ordered ZnSe0.25S0.75 (space group P-43m) by r2SCAN => volume 20.3 Å³/atom
ZrO2 (space group P42/nmc) by r²SCAN+rVV10 => volume 11.2 Å³/atom; vs measured: volume 11.13 Å³/atom (diffraction)
Al6FeSi2 (space group P-62m) by r2SCAN => volume 15.2 Å³/atom
ordered HgSe0.8S0.2 (space group R3m) by r2SCAN => volume 28.8 Å³/atom
Cu9Pd2La3 (space group Immm) by r2SCAN => volume 17.2 Å³/atom
Hf6N5 (space group C2/m) by r2SCAN => volume 12.6 Å³/atom
In3CuCa (space group Pmma) by r²SCAN+rVV10 => volume 22.3 Å³/atom
GaIr2Y2 (space group C2/c) by r2SCAN => volume 20.3 Å³/atom
MoYN3 (space group Pna21) by r2SCAN => volume 12.2 Å³/atom
scheelite-type ZrSiO4 by PBE0 => volume 9.8 Å³/atom; vs measured: volume 10.09 Å³/atom (diffraction)
Sn15NiTe16 (space group R3m) by r²SCAN+rVV10 => volume 31.1 Å³/atom
Ti4ZnN3 (space group P63/mcm) by r2SCAN => volume 11.2 Å³/atom
antiperovskite InLa3O (space group Pm-3m) by r²SCAN+rVV10 => volume 25.9 Å³/atom
FeSn3 (space group Cmce) by r2SCAN => volume 22.8 Å³/atom
Cr2C (space group Pnnm), spin polarisation off by r2SCAN => volume 9.6 Å³/atom
ordered Mg0.5Cd0.5Po (space group R3m) by r²SCAN+rVV10 => volume 37.0 Å³/atom
GaCuFe (space group P4/nmm) by r2SCAN => volume 12.4 Å³/atom
HfZrN2 (space group R-3m) by revTPSS => volume 11.8 Å³/atom
SnNa3F7 (space group Cm) by r²SCAN+rVV10 => volume 13.1 Å³/atom
SnLa6O12 (space group P-1) by r2SCAN => volume 16.3 Å³/atom
NbTi2C (space group C2/m) by r2SCAN => volume 14.3 Å³/atom
ordered Hf0.8Ti0.2C (space group R-3m) by r2SCAN => volume 12.0 Å³/atom
1:2 ordered perovskite Nb2MgBa3O9 by r2SCAN => volume 13.7 Å³/atom; vs measured: volume 13.64 Å³/atom (diffraction)
BeHg7Cu16Ge8S32 (space group Cm) by r²SCANh => volume 19.5 Å³/atom